## stibnite-type bismuth sulfide
LAK results
a-axis length: 11.947 angstrom
lattice parameter b: 4.075 angstrom
c: 11.522 angstrom
expt.: a = 11.269, b = 3.972, c = 11.129 Å (diffraction, on the paper's own axes)

## As1 Nb2 Rb3 Se11 (Cc, monoclinic)
DFT (PBEsol) results
a-axis length: 14.943 angstrom
lattice parameter b: 13.362 angstrom
c: 9.892 angstrom
lattice angle β: 98.65 degrees

## cubic GaV₄Se₈
r2SCAN+D3 results
spin magnetic moment of V: 1.27 μ_B

## CdSiO3 (P21/c)
BLYP results
a-axis length: 7.119 angstrom
lattice parameter b: 7.429 angstrom
c: 15.543 angstrom
lattice angle β: 95.18 degrees
expt.: a = 6.946, b = 7.256, c = 15.07 Å (on the paper's own axes)

## CsSCN (Pnma)
HSEsol results
a-axis length: 7.971 angstrom
lattice parameter b: 6.265 angstrom
c: 8.270 angstrom
expt.: a = 7.978, b = 6.332, c = 8.332 Å (diffraction, on the paper's own axes)

## Ba4Ge3S9Cl2 (P63)
rVV10 results
computed Eg: 2.18 eV
expt.: band gap 2.91 eV (hexagonal)

## Ge1 Ru2 Ti1 (Fm-3m, cubic)
r2SCAN0 results
mean atomic volume: 13.4 Å³ per atom

## rock salt rubidium iodide (Fm-3m, cubic)
revPBE results
vL: 2.03 km s⁻¹
transverse sound velocity vt: 1.15 km s⁻¹
TD: 98.0 K
expt.: longitudinal speed of sound 2.245 km/s (298 K), transverse speed of sound 1.179 km/s (NaCl structure, polycrystal, derived from elastic constants and density, VRH average), Debye temperature 103 K (0 K)

## tungsten tetrachloride (WCl₄) (C2/m, monoclinic)
r2SCAN0 results
formation enthalpy: -1.01 eV per atom
expt.: formation enthalpy -443.1 kJ/mol (298 K)

## rubidium chlorate (RbClO₃) (R3m, rhombohedral)
MS2 results
formation enthalpy: -0.70 eV per atom
expt.: formation enthalpy -93.8 kcal/mol (298 K)

## Cs3Cu2I5 (Pnma)
MS2 results
mean atomic volume: 43.3 Å³ per atom
expt.: volume 42.57 Å³/atom (diffraction)

## Tl2Ba2CaCu2O8 (I4/mmm)
revTPSS results
computed Eg: 0.00 eV